With DFT-r2SCAN, we obtain for Mg8RhIn5 [I-4] a volume of 23 Å³ per atom.

With r2SCAN+U, we obtain for F4NiZn [C2/c] a volume of 11 Å³ per atom.

Calculations on Fe2MoSi [P4/mmm] with DFT-r2SCAN yield a volume of 12 Å³ per atom.

Calculations on AsHgNaPb [F-43m] with r2SCAN+rVV10 yield a volume of 25 Å³ per atom.

With DFT-r2SCAN, we obtain for Mg5Si3Sr2 [P4mm] a volume of 24 Å³ per atom.

Calculations on Sr2MgPt4Zn3 [P-4m2] with DFT-r2SCAN yield a volume of 20 Å³ per atom.

With r2SCAN+rVV10, we obtain for AgCl4KMg [P21/m] a volume of 25 Å³ per atom.

With DFT-r2SCAN, we obtain for AgIn [P-6m2] a volume of 21 Å³ per atom.

With r2SCAN+rVV10, we obtain for LiS4SnU [Imma] a volume of 25 Å³ per atom.

Calculations on C16H16BrNO2 [P-1] with r2SCAN+rVV10 yield a volume of 9 Å³ per atom.

With DFT-r2SCAN, we obtain for Y6Mg5Zn [Cmmm] a volume of 27 Å³ per atom.

With DFT-r2SCAN, we obtain for Ge3HfPRh6 [P-6m2] a volume of 15 Å³ per atom.

With r2SCAN+rVV10, we obtain for Pb4Bi2S7 [R-3m] a volume of 26 Å³ per atom.

With DFT-r2SCAN, we obtain for In2PdSn4Sr2 [I4/mmm] a volume of 27 Å³ per atom.

Calculations on Sr5La3Mn4W4O24 [P1] with r2SCAN+U yield a volume of 13 Å³ per atom.

With DFT-r2SCAN, we obtain for Co2Ni4Pt3 [C2/m] a volume of 12 Å³ per atom.

With DFT-r2SCAN, we obtain for hafnium phosphide [R3m] a volume of 18 Å³ per atom.

Calculations on C2OSe3Y6 [C2/m] with DFT-r2SCAN yield a volume of 20 Å³ per atom.

Calculations on C10H5F3N4S [P-1] with r2SCAN+rVV10 yield a volume of 11 Å³ per atom. Measurements on it find a volume of 11.54 Å³/atom (293 K, diffraction).

With r2SCAN+U, we obtain for CoLa2O8Ru [P-1] a volume of 13 Å³ per atom.

With r2SCAN+rVV10, we obtain for AgGa5Te8 [P-42m] a volume of 31 Å³ per atom.

With DFT-r2SCAN, we obtain for EuIn6Sc [P4/mmm] a volume of 24 Å³ per atom.

Calculations on Ag2Au9Sr3 [Immm] with DFT-r2SCAN yield a volume of 22 Å³ per atom.

With DFT-r2SCAN, we obtain for Ni4Pd2Pt3 [C2/m] a volume of 13 Å³ per atom.

Calculations on Mo6VW [P4/mmm] with DFT-r2SCAN yield a volume of 15 Å³ per atom.

Calculations on Cl6Cs3Mo [P-31c] with r2SCAN+U+rVV10 yield a volume of 40 Å³ per atom.

With r2SCAN+rVV10, we obtain for C4Cl4N8O8 [P21/c] a volume of 14 Å³ per atom. In experiments on it, the volume is 14.42 Å³/atom (150 K, diffraction).

With r2SCAN+U+rVV10, we obtain for Br4Cl2MnTl2 [I4/mmm] a volume of 28 Å³ per atom.

Calculations on Cs3F6Sb [R3] with DFT-r2SCAN yield a volume of 24 Å³ per atom.

With DFT-r2SCAN, we obtain for NaS6Ta [Cc] a volume of 22 Å³ per atom.

Calculations on ZrNi4Al8 [I4/mmm] with DFT-r2SCAN yield a volume of 14 Å³ per atom.

Calculations on CuIrO6Ta [Pc] with r2SCAN+U yield a volume of 11 Å³ per atom.